Computed values

rVV10 predicts that CuSeO3 (copper(II) selenite) in #2 (under an applied pressure of 6 GPa) (remark: not the ground state) has a volume per atom of 12 A^3/atom. When CuSeO3 (P21/c) at ambient pressure is measured, the volume is 13.36 Å³/atom (diffraction).

r²SCAN predicts that BaPtTe6 in #2 has a volume per atom of 43 A^3/atom.

r²SCAN gives Cs4TlI5 in #79 a volume per atom of 56 A^3/atom.

HSE predicts that BaAu2As2 in P21/m has a volume per atom of 23 A^3/atom.